Simulation summary

At the optB88-vdW level, ordered NiTe0.25S0.75 in Pm (+1.5% uniaxial deformation along [100], cell otherwise fixed) shows a theoretical band gap of 0.00 eV.

According to r2SCAN meta-GGA, Heusler Co2MnSb (under 1.5 GPa pressure) has a theoretical band gap of 0.00 eV.

At the HSE06 hybrid DFT level, γ-Ge3N4 in Fd-3m (under 10 GPa pressure) shows a theoretical band gap of 3.59 eV.

At the DFT-LDA level, Sr3ZnGe3Si2 in P-62m shows a theoretical band gap of 0.00 eV.

According to DFT-LDA, RuTeF in P3m1 has a theoretical band gap of 0.00 eV.

At the DFT (PBEsol) level, the calcium zinc oxide CaZn3O4 in R-3m shows a theoretical band gap of 1.56 eV.

According to DFT-LDA, the barium lithium gold arsenide Ba2LiAuAs2 in P-6m2 (+2% isotropic strain within the (10-10) plane) has a theoretical band gap of 0.00 eV.

According to HSE06 hybrid DFT, Au2In3 intermetallic in P-3m1 (cell parameters taken from Ir2In3) has a theoretical band gap of 0.00 eV.

At the WC level, chalcopyrite ZnGeN2 (-1% isotropic strain within the (001) plane) shows a theoretical band gap of 1.69 eV. In experiments on unstrained ZnGeN2 (Pna21), the band gap is 3.3 eV (approximate value).

According to HSE06 hybrid DFT, SrMgGa4 in P-6m2 has a theoretical band gap of 0.00 eV.

At the HSE06+D3(BJ) level, SiP in R-3m shows a theoretical band gap of 1.05 eV. Experimentally, SiP (Cmc21) has a band gap of 1.71 eV.

According to HSE12, the yttrium tantalum arsenide YTaAs in I4/mmm has a theoretical band gap of 0.00 eV.

At the DFT (PBEsol) level, YPtAuAg intermetallic in I-4m2 shows a theoretical band gap of 0.00 eV.

According to HSE06 hybrid DFT, Cu3BS4 in I-42m has a theoretical band gap of 0.00 eV.

According to WC, ScZr3 intermetallic in P4/mmm has a theoretical band gap of 0.00 eV.

According to HSEsol, Mg3Sc3Zn2Al intermetallic in P-62m (cell parameters taken from Mg3Y3Zn2Al) has a theoretical band gap of 0.00 eV.

At the AM05 level, the hafnium zirconium carbide HfZr2C3 in P3m1 (biaxially strained by +1.6% in the (0001) plane, cell otherwise fixed) shows a theoretical band gap of 0.38 eV.

According to HISS+SOC, SAt in P-1 has a theoretical band gap of 2.20 eV.

At the DFT-LDA level, Al5C3N in P6_3mc shows a theoretical band gap of 0.91 eV. When Al5C3N (alloy, P63/mmc) is measured, the band gap is 2.2 eV.

According to r2SCAN+SOC, the gold gallium boride Au3Ga2B in Pmm2 has a theoretical band gap of 0.00 eV.

At the HSE06 hybrid DFT level, K2AlF5 in P4/mmm shows a theoretical band gap of 8.52 eV.

At the HSE06 hybrid DFT level, Sn2SiC in P3m1 shows a theoretical band gap of 0.00 eV.

At the HSE06 hybrid DFT level, MoRu2Co in P4/mmm shows a theoretical band gap of 0.00 eV.

At the r2SCAN meta-GGA level, ordered Ba0.8Ca0.2Te in R-3m shows a theoretical band gap of 1.90 eV.

According to DFT (PBEsol), Pb2Zn3S2Se3 in R3m has a theoretical band gap of 0.59 eV.

At the DFT-LDA level, Mo2ReSSe5 in Cm shows a theoretical band gap of 0.00 eV.

At the HSE06 hybrid DFT level, HfTiCN in Pmn21 shows a theoretical band gap of 0.00 eV.

At the r2SCAN meta-GGA level, BaLa3Pd in Pm-3m (on the lattice of BaSr3Pd) shows a theoretical band gap of 0.00 eV.

According to HSE06 hybrid DFT, the barium osmium oxide Ba2OsO6 in P-3m1 has a theoretical band gap of 2.22 eV.

At the HSE06+D3(BJ) level, the hafnium titanium sulfide Hf2TiS6 in P-3m1 shows a theoretical band gap of 1.00 eV.

According to r2SCAN+rVV10+SOC, Sn5S2Se3 in I4/mmm has a theoretical band gap of 0.15 eV.

At the r2SCAN+rVV10 level, ordered Mn2Ga0.5Al0.5 in Cmmm (-1.2% isotropic strain within the (001) plane) shows a theoretical band gap of 0.00 eV.